Calculated properties

1. Al7 Cr1 (Fm3̄m, No. 225): DFT (PBEsol) unit cell dimension a 7.896 Å
2. Ir1 Mg1 Zn2 (I4̄m2, No. 119): r2SCAN meta-GGA unit cell dimension a 3.768 Å, lattice constant c 8.133 Å
3. orthorhombic SrCuO₂, H_O center (3-fold site), 1 out of 16: r2SCAN meta-GGA unit cell dimension a 3.592 Å, unit-cell parameter b 16.16 Å, lattice constant c 3.913 Å, average bond length at the dopant site (3 nearest neighbors) 1.779 Å, ΔV/V (per-atom volumes) -0.430 %
4. monocalcium aluminate (P2₁/m, No. 11), Ce_Ca center, 1 out of 4: DFT (PBEsol) unit cell dimension a 5.575 Å, unit-cell parameter b 3.771 Å, lattice constant c 7.184 Å, average bond length at the dopant site (7 nearest neighbors) 2.478 Å, ΔV/V (per-atom volumes) 2.504 %
5. Fe4 Ni1 Pt3 (C2/m, No. 12): DFT (PBEsol) unit cell dimension a 8.284 Å, unit-cell parameter b 3.723 Å, lattice constant c 7.421 Å, conventional unit-cell parameter β 116.6 degrees
6. BaAu2GaAl (I-4m2): r2SCAN meta-GGA unit cell dimension a 4.490 Å, lattice constant c 11.54 Å
7. N3 Nb2 Ti1 (P6̄m2, No. 187): r2SCAN meta-GGA unit cell dimension a 2.959 Å, lattice constant c 16.29 Å
8. Ag4 Al3 (Cm, No. 8): r2SCAN meta-GGA unit cell dimension a 12.15 Å, unit-cell parameter b 2.951 Å, lattice constant c 6.926 Å, density 7.386 g/cm³, ⟨d_NN⟩ 2.760 Å, conventional unit-cell parameter β 112.0 degrees
9. Mg1 O6 Po1 Sr2 (C2/m, No. 12), Te_Po center, 1 out of 4: r2SCAN meta-GGA unit cell dimension a 9.855 Å, unit-cell parameter b 5.687 Å, lattice constant c 5.741 Å, average bond length at the dopant site (6 nearest neighbors) 1.933 Å, ΔV/V (per-atom volumes) -1.711 %
10. barium yttrium oxide (Fd3̄m, No. 227): r2SCAN meta-GGA unit cell dimension a 9.956 Å
11. ordered Si₀.₅Sn₀.₅ (P3̄m1, No. 164), P_Si center (next to 4 Sn), 25% P substitution: r2SCAN meta-GGA unit cell dimension a 4.309 Å, lattice constant c 13.61 Å, average bond length at the dopant site (4 nearest neighbors) 2.598 Å, ΔV/V (per-atom volumes) 0.727 %
12. Fe2Co3Pd3 (P-4m2), Au substituting for Co (next to 2 Co, 4 Fe and 6 Pd), 1 in 12: DFT (PBEsol) unit cell dimension a 3.706 Å, lattice constant c 7.338 Å, average bond length at the dopant site (12 nearest neighbors) 2.678 Å, ΔV/V (per-atom volumes) 1.766 %
13. Hf1 N4 Nb1 Zr2 (P4/mmm, No. 123), Ti_Zr center, 1 out of 8: r2SCAN meta-GGA unit cell dimension a 3.188 Å, lattice constant c 9.038 Å, average bond length at the dopant site (6 nearest neighbors) 2.202 Å, ΔV/V (per-atom volumes) -1.264 %
14. Pt5 Sc1 Si1 (P4/mmm, No. 123): r2SCAN meta-GGA unit cell dimension a 3.954 Å, lattice constant c 7.028 Å
15. CaZrP2 (R-3m), Sc substituting for Zr, 1 in 7: r2SCAN meta-GGA unit cell dimension a 3.865 Å, lattice constant c 19.82 Å, average bond length at the dopant site (6 nearest neighbors) 2.695 Å, ΔV/V (per-atom volumes) 0.270 %
16. As4 Br1 K1 O6 (P6/mmm, No. 191): r2SCAN meta-GGA unit cell dimension a 5.267 Å, lattice constant c 9.029 Å [observed: a = 5.257, c = 8.955 Å (X-ray diffraction)]
17. As2 Bi4 Se3 (P3̄m1, No. 164): r2SCAN+D3(BJ) unit cell dimension a 4.169 Å, lattice constant c 16.68 Å
18. cubic hafnium(IV) nitride, Bi_Hf center, 1 out of 12: r2SCAN meta-GGA unit cell dimension a 6.776 Å, average bond length at the dopant site (8 nearest neighbors) 2.449 Å, ΔV/V (per-atom volumes) 3.125 %
19. Ca2ZnO3 (Cmc21), S substituting for O (4-fold site), 1 in 24: r2SCAN meta-GGA unit cell dimension a 11.21 Å, unit-cell parameter b 6.641 Å, lattice constant c 4.822 Å, ΔV/V (per-atom volumes) 1.958 %
20. Ge1 O6 Ti2 (P4₂/mnm, No. 136): r2SCAN meta-GGA unit cell dimension a 4.534 Å, lattice constant c 8.806 Å
21. Cs2SnHgBr6 (Fm-3m): r2SCAN meta-GGA unit cell dimension a 11.41 Å
22. Bi2 In1 Sb3 Te9 (P3m1, No. 156), Sn_Bi center (site 1 of 2), 1 out of 6: r2SCAN+D3(BJ) unit cell dimension a 4.310 Å, lattice constant c 30.83 Å, average bond length at the dopant site (6 nearest neighbors) 3.082 Å, ΔV/V (per-atom volumes) -0.663 %
23. Ru7Rh5 (P3m1): r2SCAN meta-GGA unit cell dimension a 2.707 Å, lattice constant c 25.69 Å
24. Ba1 O6 Pb1 Ta2 (P4/mmm, No. 123): r2SCAN meta-GGA unit cell dimension a 4.073 Å, lattice constant c 8.173 Å, density 9.829 g/cm³, ⟨d_NN⟩ 2.206 Å, average distance between Ta and its 6 nearest neighbours 2.039 Å
25. In2Al5As7 (R3m), Pb substituting for In (site 1 of 2), 1 in 6: r2SCAN meta-GGA unit cell dimension a 4.102 Å, lattice constant c 71.02 Å, average bond length at the dopant site (4 nearest neighbors) 2.747 Å, ΔV/V (per-atom volumes) 1.017 %
26. Cd1 Hg5 S6 (P1, No. 1), Bi_Cd center, 1 out of 4: r2SCAN+D3(BJ) unit cell dimension a 4.161 Å, unit-cell parameter b 6.965 Å, lattice constant c 10.29 Å, average bond length at the dopant site (4 nearest neighbors) 2.747 Å, ΔV/V (per-atom volumes) -0.281 %
27. Al1 Ga2 N3 (P31m, No. 157), Sn_Ga center (site 1 of 2), 1 out of 12: r2SCAN meta-GGA unit cell dimension a 5.508 Å, lattice constant c 5.185 Å, average bond length at the dopant site (4 nearest neighbors) 2.102 Å, ΔV/V (per-atom volumes) 2.722 %
28. SrAu4Sn (F-43m), Ni substituting for Au, 1 in 16: r2SCAN meta-GGA unit cell dimension a 7.995 Å, average bond length at the dopant site (6 nearest neighbors) 2.606 Å, ΔV/V (per-atom volumes) -1.041 %
29. ScSb3Se3Te3 (Cm), Bi substituting for Sb (site 2 of 3), 1 in 9: r2SCAN+D3(BJ) unit cell dimension a 7.127 Å, unit-cell parameter b 4.116 Å, lattice constant c 20.13 Å, average bond length at the dopant site (6 nearest neighbors) 3.032 Å, ΔV/V (per-atom volumes) 0.637 %
30. lead iodide, Ag_Pb center in a sheet, 1 out of 12: r2SCAN meta-GGA unit cell dimension a 4.594 Å, thickness between the outermost atoms 3.758 Å, average bond length at the dopant site (6 nearest neighbors) 3.005 Å, per-atom area change ΔA/A_0 -1.393 %
31. Ga3 In1 S1 Se3 (R3m, No. 160): r2SCAN+D3(BJ) unit cell dimension a 3.772 Å, lattice constant c 48.60 Å
32. SrMgZnGa2 (I-4m2), Al substituting for Ga, 25% Al: r2SCAN meta-GGA unit cell dimension a 4.426 Å, lattice constant c 11.34 Å, average bond length at the dopant site (5 nearest neighbors) 2.695 Å, ΔV/V (per-atom volumes) 1.465 %